Simulation summary

| formula | space group | method | computed Eg (direct) [eV] | observed |
|---|---|---|---|---|
| W3MoS8 | Pmm2 | GW (G₀W₀@PBE) | 1.890 | Mo0.25W0.75S2 (alloy, P63/mmc): band gap = 2.27 eV (1 layer, 300 K, scanning tunnelling spectroscopy) |